Relaxed structures from a DFT study of Ce on Si's site in SiO2 (P3221)

They can include metastable forms and reference structures, such as a clean host or a free molecule. Learned potentials proposed many of the starting structures, and made any amorphous part.

A periodic cell (CeO48Si23), relaxed in r2SCAN:
72
Lattice="-4.9196 -8.521 0 -9.8392 0 0 0 0 -10.8317" pbc="T T T"
Si -3.606 -6.215 -10.809
Si -6.123 -1.957 -10.805
O -9.517 -2.076 -10.441
O -11.935 -6.01 -10.28
O -7.043 -5.91 -10.164
O -4.683 -1.663 -10.138
O -2.209 -2.546 -9.771
O -9.465 -6.777 -9.723
O -7.109 -2.6 -9.679
O -4.569 -6.599 -9.56
Si -8.654 -2.614 -9.192
Si -10.963 -6.654 -9.149
Si -3.615 -2.204 -9.055
Si -6.051 -6.342 -8.954
O -11.513 -8.093 -8.716
O -9.141 -4.05 -8.621
O -6.516 -7.745 -8.31
O -4.154 -3.542 -8.341
O -8.948 -1.616 -7.973
O -3.411 -1.087 -7.918
O -10.968 -5.686 -7.83
O -6.061 -5.192 -7.806
Si -10.007 -4.493 -7.31
Si -5.146 -4.023 -7.162
Si -2.466 -0.008 -7.205
Ce -7.867 -0.082 -7.118
O -3.99 -6.886 -6.6
O -10.887 -3.306 -6.642
O -6.064 -2.796 -6.606
O -8.339 -7.515 -6.413
O -1.459 -0.737 -6.167
O -9.009 -4.998 -6.146
O -4.275 -4.479 -5.859
O -6.505 -0.443 -5.558
Si -10.85 -2.144 -5.514
Si -8.524 -6.317 -5.361
Si -3.745 -5.919 -5.343
Si -5.959 -1.911 -5.226
O -9.333 -1.891 -4.951
O -12.04 -5.942 -4.848
O -4.433 -1.817 -4.746
O -7.123 -5.967 -4.647
O -9.61 -6.783 -4.266
O -1.977 -2.542 -4.272
O -4.591 -6.497 -4.097
O -6.928 -2.579 -4.098
Si -11.08 -6.516 -3.664
Si -8.455 -2.309 -3.628
Si -3.428 -2.307 -3.588
Si -6.079 -6.411 -3.503
O -9.067 -3.66 -3.007
O -6.472 -7.863 -2.932
O -11.647 -7.841 -2.949
O -4.018 -3.658 -2.928
O -10.973 -5.406 -2.503
O -3.384 -1.154 -2.455
O -8.542 -1.125 -2.526
O -6.054 -5.3 -2.337
Si -10.038 -4.274 -1.869
Si -12.57 -8.501 -1.803
Si -7.426 -8.497 -1.795
Si -5.023 -4.192 -1.773
O -11.068 -3.152 -1.324
O -8.349 -7.329 -1.185
O -5.93 -3.012 -1.177
O -13.512 -7.385 -1.103
O -9.092 -4.867 -0.692
O -4.11 -4.822 -0.604
O -6.725 -0.622 -0.642
O -1.606 -0.612 -0.616
Si -11.041 -2.087 -0.113
Si -8.476 -6.206 -0.025

A periodic cell (CeO108Si53, charge +1, atomic moments summing to 0.9 μB), relaxed in r2SCAN:
162
Lattice="7.3794 -4.2605 -10.8317 0 8.521 -10.8317 7.3794 4.2605 10.8317" pbc="T T T"
O 8.052 5.749 -17.136
O 5.782 3.586 -16.908
Si 6.284 2.189 -16.284
O 7.77 2.419 -15.67
O 7.692 6.397 -14.689
Si 11.086 6.268 -14.501
Si 8.707 1.957 -14.425
Si 6.137 6.399 -14.244
O 8.147 0.595 -13.777
O 10.547 4.903 -13.844
O 5.725 4.935 -13.726
O 11.153 7.412 -13.36
O 8.72 3.119 -13.301
O 6.074 7.515 -13.079
Si 9.656 4.266 -12.653
Si 7.176 -0.019 -12.638
Si 4.778 4.235 -12.619
O 6.246 1.128 -11.991
O 3.804 5.362 -11.999
O 8.736 5.402 -11.983
O 13.081 7.811 -11.55
O 8.093 -0.644 -11.457
O 10.622 3.646 -11.515
O 8.146 7.912 -11.461
O 5.702 3.638 -11.441
O 3.215 7.843 -11.444
Si 6.218 2.244 -10.82
Si 3.761 6.465 -10.821
Si 8.681 6.527 -10.824
O 7.698 2.462 -10.226
O 5.205 6.713 -10.162
O 10.146 6.772 -10.195
O 10.159 1.746 -9.713
O 2.763 5.885 -9.677
O 7.686 6.012 -9.66
O 12.614 5.988 -9.704
O 5.23 1.775 -9.634
O 7.875 -2.408 -9.482
Si 1.243 6.001 -9.158
Si 8.713 2.013 -9.054
Si 6.33 -2.187 -8.953
Si 3.774 2.013 -8.98
Si 6.237 6.255 -9.002
Si 11.174 6.284 -9.045
O 3.404 9.084 -8.83
O 10.674 4.911 -8.371
O 8.223 9.151 -8.413
O 8.199 0.656 -8.343
O 5.715 4.893 -8.32
O 13.222 9.197 -8.314
O 1.218 7.108 -7.967
O 8.77 3.161 -7.925
O 6.325 7.41 -7.879
O 11.294 7.44 -7.921
O 6.318 -1.039 -7.812
O 3.834 3.143 -7.824
Si 7.194 0.162 -7.179
Si 4.745 4.301 -7.176
Si 9.716 4.27 -7.244
Si 7.289 8.532 -7.241
Si 12.236 8.535 -7.207
Ce 2.073 8.847 -7.238
O 11.145 1.075 -6.6
O 6.225 1.33 -6.646
O 13.703 5.348 -6.636
O 8.787 5.417 -6.603
O 3.779 5.458 -6.575
O 6.341 9.67 -6.604
O 11.316 9.667 -6.52
O 0.797 3.62 -6.059
O 10.62 3.602 -6.084
O 8.212 7.908 -6.065
O 3.284 -0.615 -6.009
O 8.068 -0.28 -5.867
O 5.627 3.745 -5.94
O 3.313 7.932 -5.827
Si 3.792 -1.997 -5.363
Si 11.115 2.211 -5.44
Si 1.325 2.256 -5.376
Si 6.185 2.341 -5.375
Si 8.759 6.527 -5.432
Si 3.825 6.479 -5.321
Si 8.48 -1.669 -5.172
O 10.068 -1.787 -4.876
O 12.584 2.432 -4.812
O 5.33 6.663 -4.797
O 10.235 6.745 -4.816
O 5.225 -1.711 -4.673
O 2.77 2.52 -4.708
O 7.651 2.551 -4.736
O 10.105 1.72 -4.275
O 12.678 5.966 -4.265
O 5.147 10.264 -4.33
O 5.218 1.735 -4.228
O 2.83 5.97 -4.151
O 7.8 5.991 -4.245
O 10.126 10.274 -4.241
Si 3.774 1.991 -3.553
Si 8.664 1.996 -3.601
Si 13.585 1.981 -3.628
Si 6.326 6.167 -3.631
Si 11.21 6.219 -3.636
Si 8.667 10.501 -3.588
O 8.108 0.608 -2.974
O 13.084 0.589 -2.992
O 5.768 4.783 -3.031
O 10.661 4.851 -2.982
O 8.169 9.104 -2.952
O 3.215 0.621 -2.912
O 13.619 3.109 -2.467
O 11.277 7.342 -2.474
O 3.9 3.087 -2.368
O 8.815 3.079 -2.41
O 6.345 7.259 -2.448
O 8.727 11.626 -2.427
Si 2.284 -0.026 -1.762
Si 12.141 -0.028 -1.839
Si 7.194 0.059 -1.751
Si 9.76 4.232 -1.786
Si 4.84 4.273 -1.811
Si 7.229 8.442 -1.814
O 3.893 5.43 -1.212
O 6.199 9.544 -1.239
O 1.365 1.105 -1.057
O 11.271 1.124 -1.124
O 6.375 1.296 -1.136
O 8.819 5.366 -1.13
O 10.73 3.631 -0.635
O 5.846 3.798 -0.631
O 8.152 7.859 -0.619
Si 6.193 10.676 -0.092
Si 1.364 2.303 0.025
Si 11.265 2.26 0.027
Si 6.417 2.434 -0.005
Si 3.787 6.534 -0.036
Si 8.682 6.478 0.035
O 2.881 2.638 0.508
O 7.7 10.818 0.476
O 12.757 2.481 0.635
O 7.893 2.582 0.611
O 5.23 6.781 0.639
O 10.123 6.753 0.704
O 10.299 1.788 1.242
O 5.427 1.984 1.191
O 7.655 5.949 1.174
Si 3.9 2.073 1.632
Si 8.809 2.012 1.825
Si 6.186 6.186 1.8
O 8.093 8.888 2.319
O 5.583 4.79 2.365
O 10.662 4.884 2.502
O 3.772 2.982 2.985
O 8.812 3.1 3.017
O 6.247 7.22 3.047
Si 4.706 4.197 3.589
Si 7.204 8.399 3.592
Si 9.729 4.258 3.659
O 8.781 5.388 4.304
O 5.677 3.624 4.742
Si 6.216 2.251 5.398
O 7.641 2.492 6.103
O 7.688 6.03 6.612
